compound, symmetry, case, observed, method, remark, result
Rh2AgGe, Pm-3m, -, -, optB88-vdW, doubtful: it includes the strain energy of another functional's geometry, E_form -0.1 eV per atom
In3GaP4, Amm2, "+2.25% biaxial strain in the (001) plane, other dimensions held", "In0.75Ga0.25P (P63mc): band gap = 1.6 eV (nanostructure, 10 K, photoluminescence assigned to band-to-band emission)", HSE06@PBE, -, calculated VBM–CBM gap 1.0 eV
ordered GaTe0.5S0.5, "P4/mmm, No. 123", at 4 GPa, -, DFT-PBEsol, -, density of states within about 0.2 eV of the Fermi energy 0.330 states/eV per atom; average vF 9.163 10⁵ m/s
MgZn4STe4, I-4m2, +4.5% uniaxial strain along [110], -, HSEsol, -, calculated lowest direct band-gap energy E_dir 1.959 eV
Ga5AlAs4Sb2, "P3m1, No. 156", +2.4% biaxial strain in the (0001) plane, -, DFT (r2SCAN), -, V/N 26 Å^3/atom
AuAg2, "Immm, No. 71", -, -, MS-PBEl, -, density of states within about 0.2 eV of the Fermi energy 0.258 states/eV per atom; average vF 11.90 10⁵ m/s
VZrInAl, "P4mm, No. 99", -, -, DFT (r2SCAN), -, mass density 6.540 g cm⁻³; average nearest-neighbor distance 2.824 Å; a-axis length 2.945 Å; c-axis length 8.311 Å; avg. NN distance at the V site (12 neighbors) 2.863 Å
NaCl-type mercury selenide, -, started as I4/mmm, -, hybrid DFT (HSE06), doubtful: it includes the strain energy of another functional's geometry, E − E_rocksalt -0.010 meV/atom